| Crystal | Symmetry | Case | Functional | Remark | Result | expt. |
|---|---|---|---|---|---|---|
| tin germanide (SnGe3) | P-3m1 | (10-10) surface, slab thickness 7.2 Å, H-passivated | r2SCAN+D3(BJ)-ATM | doubtful: it includes the strain energy of another functional's geometry | surface energy relative to the bulk and H2 molecules 0.368 J/m² | - |
| L-antimony(III) oxyfluoride | - | point defect H_i⁰, 24-site supercell, all Δμ = 0 relative to the elemental phases | PBE+D3(BJ) | doubtful | defect formation energy 1.35 eV | - |
| zinc-blende GaSb | F-43m | (110) surface, 11.0 Å film | PBEsol | - | electron affinity 4.00 eV | electron affinity = 4.06 eV (single crystal, (110) face, photoelectric threshold minus gap) |
| VSnS4 | P2/m | sheet, 1 layer | PBE+D3(BJ) | - | density of states within about 0.2 eV of the Fermi level 0.446 states/eV per atom; spin polarisation near the Fermi level 70.30 %; largest spin moment on one atom 0.825 μB | - |
| alpha-BiB3O6 | C2 | - | mBJ | - | computed widest gap near the Fermi level 5.331 eV; computed gap between filled and empty levels 5.331 eV | band gap = 4.55 eV (single crystal) |
| Nb4WCN4 | P3m1 | - | r2SCAN+SOC | - | density of states within about 0.4 eV of the Fermi level 0.206 states/eV per atom | - |
| TaNb3C3 | R3m | - | AM05 | - | density of states within about 0.4 eV of the Fermi level 0.383 states/eV per atom | - |
| BNbO4 | I41/amd | (110) surface, 6.6 Å film | PBEsol | - | electron affinity 5.12 eV | - |